compound; symmetry; case; functional; remark; highest optical phonon frequency at Γ [1/cm]; experiment
Cs2LiInCl6; Fm-3m; -; GGA-PBE; without LO-TO splitting; 260; Cs2LiInCl6 (R-3m): highest zone-centre phonon = 321 cm⁻¹ (powder, Raman)
wurtzite zinc telluride; -; -; PET-OMat-S+D3(BJ) (machine-learned potential); without LO-TO splitting; 185; ZnTe (zinc blende, F-43m): highest zone-centre phonon = 177 cm⁻¹ (single crystal, 300 K, off-resonance Raman)
HgZnSSe; R3m; -; Stillinger-Weber (force field); without LO-TO splitting; 444; -
ordered Ge0.25Si0.75; Pmn21; +1.5% biaxial strain parallel to (001), zero out-of-plane strain; GGA-PBEsol; without LO-TO splitting; 476; Ge0.25Si0.75 (diamond-type random alloy, Fd-3m): highest zone-centre phonon = 502 cm⁻¹ (film, 300 K, Raman scattering)
gallium(II) sulfide (GaS); -; sheet; DFT-LDA; without LO-TO splitting; 371; -
MgInAlO4; R3m; uniaxially strained by +2% along [1-100]; GGA-PBEsol; without LO-TO splitting; 704; -
NbWS4; -; sheet; GFN1-xTB (tight binding); without LO-TO splitting; 412; -
Hf2Si2SeS; P4mm; -; GGA-PBE; without LO-TO splitting; 343; -